First-principles data

We ran HISS on Cs2HgSiSe4 (space group I-42m) (remark: without LO-TO splitting) and found that its highest zone-center phonon frequency is 426 cm⁻¹. When CaNaAsO₄ (space group I4̄) is calculated with r2SCAN-L, the volume is 17.4 Å³ per atom. Measurements on CaNaAsO4 (Pnma) find a volume of 14.32 Å³/atom (173 K, diffraction). When Sc2PN (space group P4/mmm) (at 4.5 GPa) is calculated with PET-OMat-S (machine-learned potential), the lowest optical phonon at the zone centre (negative if imaginary) is -196.8 cm⁻¹. We ran optPBE-vdW on InSbS₄ (space group P2/m) (-0.5% [010] uniaxial strain) and found that its volume is 24.1 Å³ per atom. We ran r²SCAN on W₅Ta₄ (space group P3̄m1) and found that its computed band gap is 0.00 eV. We ran LDA on CdAs₂ (cadmium diarsenide) (space group I4₁22) and found that its computed smallest direct gap is 0.813 eV. When AuRb₃C₄N₄ (space group R3c) (same cell size and shape as K₃AuC₄N₄) is calculated with HSE06, the computed band gap is 5.67 eV. When Hg₂GeSiAs₄ (space group I4̄2m) is calculated with PET-MAD-S 1.6 (machine-learned potential), the lowest optical phonon at the zone centre (negative if imaginary) is 47.29 cm⁻¹. When Ni₂FeMgC (space group P4/mmm) (under uniaxial strain of -1.5% in the [100] direction, other dimensions fixed) is calculated with MS-PBEl, the net magnetic moment is 0.35 μB per atom. We ran MACE-MPA-0+D3(BJ) (machine-learned potential) on orthorhombic copper metagermanate (remark: not the ground state) and found that its volume is 12.0 Å³ per atom. When it is measured, the volume is 11.98 Å³/atom (diffraction). We ran HSE06 on Cu₂NiMo (space group P4mm) and found that its lowest optical phonon at the zone centre (negative if imaginary) is 126.6 cm⁻¹. When AlAgSeTe (space group Cc) is calculated with GGA-PBEsol, the bulk modulus is 55 GPa.